Computed values

hybrid DFT (HSE06) run on ordered Hf0.5Zr0.5Mn2 (F-43m, No. 216), up-up-down-down spin configuration (remark: doubtful) finished: largest spin moment on one atom = 3.238 μB
DFT (r2SCAN) run on MgCo2O3 (C2/m, No. 12) finished: largest spin moment on one atom = 2.675 μB
hybrid DFT (HSE06) run on Cr2GaN (R3m, No. 160), ferromagnetic (11-20) planes stacked antiferromagnetically finished: largest spin moment on one atom = 2.660 μB [measured: Cr2GaN (P63/mmc): ordered moment = 1.56 μB (for Cr, 6 K, neutron powder diffraction)]
HSE06+D3(BJ) run on molybdenum pentafluoride (MoF5) (C2/m, No. 12) finished: largest spin moment on one atom = 0.855 μB
DFT (LDA) run on Ta2MnSe4 (C2/m, No. 12), up-up-down magnetic order finished: largest spin moment on one atom = 3.820 μB, energy relative to the parallel start = -50.20 meV per Mn atom
hybrid DFT (HSE06) run on RbIrSbO6 (P312, No. 149), +5.4% shear, axes [11-20] and [0001] finished: largest spin moment on one atom = 1.563 μB
LDA+U run on Fe7Sn7F34 (C2/m), on the lattice of Fe7Pb7F34 finished: largest spin moment on one atom = 4.254 μB
HSE06+D3 run on beta-O (R-3m) finished: largest spin moment on one atom = 0.831 μB, energy relative to the C2/m structure = 2.33 meV/atom
TASK run on Cs2KTbCl6 (P4/mmm, No. 123), P4/mmm ordering, 67% unlike pairs finished: largest spin moment on one atom = 5.786 μB
hybrid DFT (HSE06) run on La2CoO4 (Cmce, No. 64), ferromagnetic (001) planes stacked antiferromagnetically finished: largest spin moment on one atom = 0.925 μB [measured: La2CoO4 (Cmce): ordered moment = 2.9 μB (for Co)]
HSE12s run on AlNiO3 (R3c, No. 161) finished: largest spin moment on one atom = 1.355 μB
DFT-PBEsol run on Ba2CoUO6 (Fm-3m, No. 225) finished: largest spin moment on one atom = 2.406 μB